Calculated properties

[r2SCAN+rVV10 with independent particles and HSE06's gap, where absorption reaches 1 per μm] K2Sn2S5 [C2/c], lattice parameters and atomic positions from r2SCAN+rVV10 (remark: by direct transitions alone, 0.24 eV above the indirect gap): calculated optical (excitonic) gap = 2.64 eV [experiment: band gap 2.36 eV (monoclinic)]
[r2SCAN with independent particles and HSE06's gap, where absorption reaches 1 per μm] α-Zn3P2 [P42/nmc], on the r2SCAN structure: calculated optical (excitonic) gap = 2.08 eV [experiment: band gap 1.5 eV (tetragonal, direct)]
[r2SCAN with independent particles and HSE06's gap, where absorption reaches 1 per μm] spinel CdIn2S4, using the r²SCAN-relaxed structure (remark: by direct transitions alone, 0.34 eV above the indirect gap): calculated optical (excitonic) gap = 2.55 eV [experiment: band gap 2.35 eV (single crystal, room-temperature optical absorption)]
[r2SCAN+rVV10 with independent particles and HSE06's gap, where absorption reaches 1 per μm] InSb2Se4Br [C2/m], on the r2SCAN+rVV10 structure (remark: by direct transitions alone, 0.11 eV above the indirect gap): calculated optical (excitonic) gap = 1.71 eV [experiment: band gap 1.35 eV (UV-vis diffuse reflectance)]
[r2SCAN with independent particles and HSE06's gap, where absorption reaches 1 per μm] BaLa2In2S7 [Pbam], using the r²SCAN-relaxed structure: calculated optical (excitonic) gap = 2.58 eV
[r2SCAN+U with independent particles and HSE06's gap, where absorption reaches 1 per μm] YMnO3 [P6_3cm], lattice parameters and atomic positions from r2SCAN+U: calculated optical (excitonic) gap = 2.59 eV [experiment: optical gap 1.28 eV (hexagonal, single crystal, 298 K, absorption edge)]
[r2SCAN+rVV10 with independent particles and HSE06's gap, where absorption reaches 1 per μm] RbPSe6 [Pca21], on the r2SCAN+rVV10 structure: calculated optical (excitonic) gap = 2.71 eV
[r2SCAN with independent particles and HSE06's gap, where absorption reaches 1 per μm] NaSc(SeO3)2 [Pnma], using the r²SCAN-relaxed structure (remark: by direct transitions alone, 0.23 eV above the indirect gap): calculated optical (excitonic) gap = 5.61 eV [experiment: optical gap 5.5 eV (298 K, UV-vis diffuse reflectance)]
[G0W0 and the Bethe-Salpeter equation, for the lowest exciton, which may be dark or indirect] Y3Sc2Al3O12 garnet, using the r²SCAN-relaxed structure: calculated optical (excitonic) gap = 6.39 eV [experiment: band gap 6.0 eV (garnet, 298 K)]
[r2SCAN+rVV10 with independent particles and HSE06's gap, where absorption reaches 1 per μm] KH3Se2O6 [Pbcn], on the r2SCAN+rVV10 structure: calculated optical (excitonic) gap = 6.13 eV [experiment: optical gap 4.9 eV (single crystal, 298 K, approximate value, optical absorption edge)]
[r2SCAN with independent particles and HSE06's gap, where absorption reaches 1 per μm] Tl2Cu2SnS4 [Ibam], using the r²SCAN-relaxed structure (remark: by direct transitions alone, 0.64 eV above the indirect gap): calculated optical (excitonic) gap = 1.68 eV [experiment: band gap 1.4 eV (powder)]
[r2SCAN+rVV10 with independent particles and G0W0's gap, where absorption reaches 1 per μm] rock salt SrS [Fm-3m], lattice parameters and atomic positions from r2SCAN+rVV10 (remark: by direct transitions alone, 0.53 eV above the indirect gap): calculated optical (excitonic) gap = 4.91 eV [experiment: band gap 4.1 eV]